Crystal, Space group, Case, Method, Remark, Result, measured
PbS, -, "sheet, on the lattice of SnS", PBE, -, mean distance to the nearest neighbour 2.700 Å; height between the outermost atoms 2.856 Å; mean distance from the Pb site to its 3 nearest neighbours 2.880 Å, -
LiNbO3-type InFeO3, -, -, PBEsol, not the ground state; doubtful, volume 11 Å³/atom, "InFeO3 (P63/mmc): volume = 11.67 Å³/atom (296 K, diffraction)"
ordered NiSi0.25Ge0.75, #6, -, PBEsol, -, volume 13 Å³/atom, -
SnHfO2S, P4/mmm, at 6 GPa, GLLB-SC, -, mean electron mass 0.15 m_e, -